DFT results

Q: What does GGA-PBE give for cubic Ba2ZrSnO6 (barium zirconium tin oxide) [Fm-3m]?
A: The lowest optical phonon at the zone centre (negative if imaginary) is 68.11 cm⁻¹, the mean electronic relative permittivity is 4.632, the long-wavelength refractive index (mean over directions) is 2.152 and the birefringence (extraordinary less ordinary index) is 0.000.

Task: estimate the GGA-PBEsol result for monoclinic ordered LiTa0.5Nb0.5O3 [C2/m] (uniaxially strained by +1.2% along [100]).
Answer: volume 12 Å³ per atom

Q: What does HSE06@PBE give for monoclinic BaAl2ZrO6 (barium aluminum zirconium oxide) [P21/m]?
A: The calculated smallest direct gap is 4.419 eV.

Q: What does r²SCAN+rVV10 give for TaN [P63mc]?
A: The density of states within about 0.2 eV of the Fermi level is 0.182 states/eV per atom.

Task: estimate the GGA-PBE result for rhombohedral CoCuAl2 intermetallic [R3m].
Answer: volume 13 Å³ per atom

Q: What does CHGNet 0.3.0 (machine-learned potential) give for α-Sn [Fd-3m]?
A: The elastic constant C11 is 38.18 GPa, the elastic constant C12 is 44.79 GPa and the elastic constant C44 is -9.76 GPa.
When it is measured, the C11 is 69 GPa (inelastic neutron scattering), the C12 is 29.3 GPa (inelastic neutron scattering) and the C44 is 32 GPa (inelastic neutron scattering data).

Q: What does PET-OMat-S (machine-learned potential) give for CuAu-ordered copper indium diselenide (+2% (001) biaxial strain) (remark: without LO-TO splitting)?
A: The top optical phonon is 190 cm⁻¹.
In the lab, unstrained CuInSe2 (I-42d) shows a highest zone-centre phonon of 212 cm⁻¹ (unpolarised far-infrared reflectivity).

Q: What does GGA-PBEsol give for trigonal ordered Ga0.5Al0.5Bi [P3m1] (-4.5% strain along the [0001] axis, no transverse cell relaxation)?
A: The calculated band gap is 0.0 eV.

Task: estimate the WC result for monoclinic Fe3PdNi2 intermetallic [C2/m].
Answer: density of states within about 0.2 eV of the Fermi level 0.808 states/eV per atom, spin polarisation near the Fermi level -60.90 % and largest spin moment on one atom 2.797 μB

Q: What does PET-OMat-S (machine-learned potential) give for W2VN3 [Pmn21]?
A: The energy of formation is -0.6 eV per atom.

Q: What does GGA-PBE give for CoNiSi2 [P21] (-3.6% uniaxial strain along [100])?
A: The density of states within about 0.2 eV of the Fermi level is 0.386 states/eV per atom.

Q: What does GGA-PBEsol give for monoclinic TaNbS5 (tantalum niobium sulfide) [Cm]?
A: The calculated smallest direct gap is 0.781 eV.

Task: estimate the PBE+D3(BJ) result for Al4TeSeS2 [P3m1] (+3% uniaxial strain along [11-20], other dimensions held).
Answer: mean electron mass 0.59 electron masses

Q: What does mBJ give for cubic silica [Fd-3m]?
A: The calculated smallest direct gap is 8.924 eV.
In the lab, SiO2 (P42/mnm) shows an optical gap of 8.75 eV (single crystal, 290 K, optical absorption threshold).

Q: What does GGA-PBE give for rhombohedral ordered Cs0.5Na0.5Cl0.5I0.5 [R3m]?
A: The density is 3.364 g/cm³, the mean distance to the nearest neighbour is 3.247 Å, the lattice constant a is 4.744 Å, the lattice constant c is 24.18 Å and the mean distance from the Na site to its 6 nearest neighbours is 3.195 Å.

Q: What does GGA-PBEsol give for cubic magnesium titanate [Pm-3m] (remark: without LO-TO splitting)?
A: The top optical phonon is 642 cm⁻¹.
When MgTiO3 (R-3) is measured, the highest zone-centre phonon is 714 cm⁻¹ (powder, 293 K, Raman spectroscopy).

Q: What does GGA-PBE give for HfZrO4 [P21/m] (+2.4% biaxial strain in the (010) plane, other dimensions held) (remark: doubtful)?
A: The energy relative to the unstrained cell is 12.96 meV/atom.

Task: estimate the PW91 result for monoclinic ZrO2 [P21/c].
Answer: calculated band gap 3.6 eV
Experimentally, it has a band gap of 5.5 eV.

Task: estimate the AM05 result for KLaC2O6 [Cm] (-1.5% biaxial strain in the (001) plane).
Answer: volume 13 Å³ per atom

Task: estimate the GGA-PBE result for rhombohedral ordered Ge0.25Si0.75 [R3m] (pressure: 0.5 GPa).
Answer: volume 21 Å³ per atom

Task: estimate the GGA-PBE result for trigonal NbMoCN [P3m1].
Answer: density 8.334 g/cm³, mean distance to the nearest neighbour 2.196 Å, lattice constant a 2.938 Å, lattice constant c 5.728 Å and mean distance from the Mo site to its 6 nearest neighbours 2.179 Å

Q: What does HSE give for a two-dimensional structure of GeBi2Se2Te2 (remark: doubtful: the step to a band edge, which was taken from another method's bands, may not hold here)?
A: The calculated band gap is 0.3 eV.

Q: What does GGA-PBEsol give for trigonal ordered AlP0.5Sb0.5 [P3m1]?
A: The bulk modulus is 65 GPa.

Q: What does GGA-PBEsol give for orthorhombic Ga2AlAs3 (gallium aluminum arsenide) [Imm2] (+1% (001) biaxial strain)?
A: The lattice constant a is 4.053 Å, the lattice constant b is 12.15 Å, the lattice constant c is 5.607 Å, the density is 4.706 g/cm³, the mean distance to the nearest neighbour is 2.461 Å and the shortest distance from Al to its first shell of neighbours is 2.463 Å.

Q: What does rSCAN give for ScSi2TaO8 [I-4m2] (+1.5% biaxial strain in the (110) plane)?
A: The mean electron mass is 1.57 electron masses.

Task: estimate the GGA-PBE result for NaCl-type scandium bismuthide.
Answer: energy of formation -0.7 eV per atom

Q: What does r²SCAN give for trigonal ordered PtS0.5Se1.5 [P3m1] (uniaxially strained by +2.4% along [11-20]) (remark: doubtful)?
A: The density of states within about 0.2 eV of the Fermi level is 0.158 states/eV per atom.

Task: estimate the PET-MAD-S 1.6 (machine-learned potential) result for PdMoS4 [Imma].
Answer: volume 19 Å³ per atom

Q: What does GLLB-SC give for orthorhombic ordered GeS0.5Se0.5 [Pmn21] (-1.5% biaxial strain in (010), no Poisson relaxation)?
A: The mean electron mass is 0.30 electron masses.

Q: What does HSE06@PBE give for a sheet of GeS (+1.5% biaxial strain in its plane)?
A: The calculated band gap is 2.1 eV.

Q: What does vdW-DF-cx give for monoclinic ordered ReS1.25Te0.75 [Pm]?
A: The calculated band gap is 0.0 eV.

Task: estimate the PET-OMAD-S (machine-learned potential) result for monoclinic ordered In0.25Al0.75N [Cm] (uniaxially strained by -1% along [001]).
Answer: volume 12 Å³ per atom